RPBE run on rock-salt EuS finished: elastic constant C33 = 112 GPa, elastic constant C44 = 27.6 GPa, elastic constant C66 = 27.6 GPa; vs measured: C44 27.3 GPa (NaCl type, single crystal)
revPBE run on HfMo2 (space group Fd-3m) finished: volume = 18.3 Å³/atom; vs measured: volume 18.13 Å³/atom (diffraction)